Experiment gives KCl (Fm-3m) a volume of 31.08 Å³/atom (298 K, diffraction). With HSEsol, we obtain for sylvite (KCl) an atomic volume of 30 Å3/atom. Calculations on hambergite (Be2(BO3)(OH)) with HSE06 hybrid DFT yield an enthalpy of formation of -2.5 eV per atom. As measured, SiB6 (Pm-3m) has a volume of 10.06 Å³/atom (diffraction). With BEEF-vdW, we obtain for SiB6 (Pm-3m) an atomic volume of 10 Å3/atom. In the lab, Ga2Se3 (Cc) shows a band gap of 1.98 eV (β, 300 K, electrical). With HSE06+D3, we obtain for β-Ga2Se3 (Cc) a theoretical direct band gap of 2.19 eV. As measured, BaO (Fm-3m) has a band gap of 4.0 eV (rocksalt). Calculations on rock-salt BaO (geometry optimized with r2SCAN) with DD-RSH-CAM with spin-orbit coupling yield a theoretical energy band gap of 4.5 eV. Measurements on SnS (Pnma) find a longitudinal speed of sound of 3715 m/s (ultrasonic pulse echo), a transverse speed of sound of 1701 m/s (ultrasonic pulse echo) and a Debye temperature of 300 K (orthorhombic layer, calorimetric, three-dimensional Debye fit over narrow temperature range). Calculations on α-SnS (Pnma, #62) with rev-vdW-DF2 yield a longitudinal elastic wave velocity of 3.48 km/s, a v_T of 2.06 km/s and a θ_D of 229 K. As measured, CaS (Fm-3m) has a static permittivity of 9.3. Calculations on rock-salt CaS (Fm-3m) with B3LYP yield a static dielectric constant ε_0 of 12. Measurements on GaP (F-43m) find a = 5.451 Å (zincblende, 300 K). With HSE06 hybrid DFT, we obtain for zinc-blende GaP a lattice parameter a of 5.467 Å. In experiments on Tb3Fe5O12 (Ia-3d), the saturation moment per atom is 0.91 μB (garnet, 0 K). Calculations on Tb3Fe5O12 (Ia-3d, #230) with AM05 (remark: 4f moments left out) yield a net magnetization of 0.2 μB/atom. In the lab, CsSmGeSe4 (P212121) shows a band gap of 2.2 eV (orthorhombic). With HLE17, we obtain for CsSmGeSe4 (P2_12_12_1, #19) (geometry optimized at the r²SCAN+rVV10 level) (remark: 4f levels left out) a theoretical direct band gap of 2.08 eV. In experiments on Nd2Zr2O7 (Fd-3m), the volume is 13.86 Å³/atom (diffraction). Calculations on pyrochlore Nd2Zr2O7 with BLYP yield an atomic volume of 15 Å3/atom. In the lab, Ni2B (I4/mcm) shows a = 4.993, c = 4.249 Å (CuAl2 type). Calculations on Ni2B (I4/mcm) with GGA-PBE yield a lattice parameter a of 4.973 Å and a lattice parameter c of 4.267 Å. Experimentally, Cs2CdSn3Se8 (P212121) has a = 7.934, b = 12.734, c = 18.539 Å (293 K, diffraction, on the paper's own axes). Calculations on Cs2CdSn3Se8 (P2_12_12_1, #19) with rVV10 yield a lattice parameter a of 8.040 Å, a b of 12.669 Å and a lattice parameter c of 18.761 Å. Experiment gives TiFe (Pm-3m) a volume of 13.18 Å³/atom (diffraction). Calculations on CsCl-type TiFe with r2SCAN meta-GGA yield an atomic volume of 13 Å3/atom. Calculations on chalcocyanite (CuSO4) (r2SCAN-D4 optimized structure) with HSE06 hybrid DFT (remark: on the structure from r²SCAN+D4) yield a high-frequency dielectric constant of 3.02. Calculations on BaEr2CuO5 (Pnma, #62) with r2SCANh (remark: 4f moments left out) yield a spin magnetic moment of Cu of 0.68 μ_B.